First-principles data

[PBEsol] Br2 Ni1, sulfur on the bromine site (S_Br) in a sheet, 1 out of 24: substitution energy = 1.02 eV
[r2SCAN] (0 1 0) Ni1 Pt1 Si2 surface in Pmc21, d_slab = 11.5 Å: surface energy = 2.19 J/m²
[LDA] (0 0 1) 3C-Ag surface, d_slab = 10.1 Å: density of states within about 0.2 eV of the Fermi level = 0.259 states/eV per atom
[LDA] Mg3ZnO4 in P3m1, (11-20) surface, 8.0 Å film: electron affinity = 3.33 eV
[PBEsol] (1 1 0) Al1 Fe3 surface in Fm-3m, d_slab = 6.0 Å: magnetic moment = 1.67 μB per atom
[vdW-DF-cx] Sc2 Te3, freestanding sheet: electron affinity = 4.85 eV
[r2SCAN] Ge3 N8 Si3 in R-3m, neutral germanium vacancy (V_Ge) (4-fold site), supercell of 28 atoms: largest spin moment on one atom = 0.274 μB
[PBE+D3(BJ)] HfNbS4 in P2/m, sheet, 2 layers: mean distance to the nearest neighbour = 2.487 Å, height between the outermost atoms = 8.790 Å, mean spacing of the layers = 5.754 Å
[PET-MAD-S 1.6 (machine-learned potential)] (0 0 1) Li1 Ni1 O2 surface in I41/amd, d_slab = 4.2 Å: surface energy = 1.64 J/m²
[HSEsol] (11-20) Cd3 Se2 Te1 surface in P3m1, d_slab = 8.8 Å: electron affinity = 4.01 eV
[PBE] L10 CuPd (remark: doubtful): density of states within about 0.4 eV of the Fermi level = 0.671 states/eV per atom
[r2SCAN] S1 Se1 Zn2 in R3m, neutral selenium vacancy (V_Se) (site 2 of 2), supercell of 32 atoms: mean outward shift of the defect site's first shell of neighbours = -0.274 Å, largest shift of a host atom = 0.626 Å
[PBE] Mo1 N2 Ta1 in P63/mmc, carbon on the nitrogen site (C_N), 1 out of 16 (remark: doubtful: the cells may differ in a second way, such as a distortion that only some of them made, so their differences needn't come from the stated change): substitution energy = 0.88 eV
[r2SCAN+SOC] Co1 Ni2 Si6 in Immm, aluminum on the silicon site (Al_Si) (next to 2 Co and 2 Ni), 1 out of 24 (remark: doubtful: it includes the strain energy of another functional's geometry): substitution energy = -0.43 eV
[PBE] C2 Li3 Na1 O6 in C2/m (remark: doubtful: the cell and its end members may not have kept one structure): energy of mixing from Na2CO3 and Li2CO3 in the C2/m structure = 27.91 meV/atom
[PBEsol] As2 Ga3 P1 in P3m1, zinc on the gallium site (Zn_Ga) (next to 3 As and 1 P), 1 out of 12: calculated widest gap near the Fermi level = 0.647 eV, calculated gap between filled and empty levels = 0.000 eV
[r2SCAN+D3(BJ)] ZrSnO4 in I41/a (remark: doubtful: the cell and its end members may not have kept one structure): energy of mixing from ZrO2 and SnO2 in the P42/nmc structure = -19.22 meV/atom
[PBE] (0 1 0) Ge1 O4 Zr1 surface in Cmmm, d_slab = 16.7 Å: electron affinity = 6.11 eV
[PBE] (1 1 0) Cu1 Fe2 Ni1 surface in P4/mmm, d_slab = 3.6 Å: surface energy = 2.01 J/m²
[r2SCAN] (1 0 0) Ge1 O4 Sn1 surface in P-421m, d_slab = 9.2 Å: electron affinity = 6.22 eV
[PBE] Ge1 Ir1 Nb1 in Pnma: volume = 15.9 Å³ per atom; vs observed: volume 15.52 Å³/atom (diffraction)
[LDA] Ge1 Se1, freestanding sheet: electron affinity = 3.74 eV
[PBE] Br1 Mo1 P1 in R3m, freestanding sheet, 2 layers thick: calculated band gap = 0.00 eV
[r2SCAN] Ni3 O8 Zn2 in P63mc: calculated widest gap near the Fermi level = 0.436 eV, calculated gap between filled and empty levels = 0.436 eV